DFT results

Within HSE03, NbAu2Ga (space group #65) is found to have a calculated bandgap energy of 0.0 eV.
ordered AlP0.8As0.2 (space group #82) was studied in r2SCAN meta-GGA, where its calculated bandgap energy equals 1.9 eV.
Measurements on GaTe (C2/m) find a band gap of 1.64 eV (single crystal, 295 K, optical absorption). Within HSEsol, monoclinic gallium telluride (space group #12) is found to have a calculated bandgap energy of 1.6 eV.
Al3In2P4Sb (space group #1) was studied in HISS, where its calculated bandgap energy equals 2.4 eV.
Within HSE06 hybrid DFT, BaGa4Ge3 (space group #123) is found to have a calculated bandgap energy of 0.0 eV.
Within HSE12, ZnTi (space group #187) is found to have a calculated bandgap energy of 0.0 eV.
Within vdW-DF2, CuRh2 (space group #164) is found to have a calculated bandgap energy of 0.0 eV.
Within HSE06 hybrid DFT, Ti5Cu3 (space group P4/mmm) is found to have a calculated bandgap energy of 0.0 eV.
Within HISS, W3Li2 (space group #139) is found to have a calculated bandgap energy of 0.0 eV.
Within PBEsol+D3, Se2Br (space group C2/m) (on the lattice of Se2Cl) is found to have a calculated bandgap energy of 0.5 eV.
Pb2BeSSe2 (space group Imm2) was studied in TM, where its calculated bandgap energy equals 0.0 eV.
Hf3ZrC2N2 (space group #65) was studied in HSE06 hybrid DFT, where its calculated bandgap energy equals 0.0 eV.
ZnLuNO (space group Pmma) was studied in r2SCAN meta-GGA, where its calculated bandgap energy equals 1.3 eV.
Ba2CuAgCd2S5 (space group Cm) (+2.25% biaxial strain in the (001) plane) was studied in PBEsol+D3(BJ), where its calculated bandgap energy equals 0.8 eV.
MgTi5 (space group #187) (at 5 GPa) was studied in HSE06 hybrid DFT, where its calculated bandgap energy equals 0.0 eV.
Within N12, Al4NP2Bi (space group Pmm2) (remark: doubtful: it relaxed to a cell whose proportions differ from the given one's by over 8%) is found to have a calculated bandgap energy of 0.0 eV.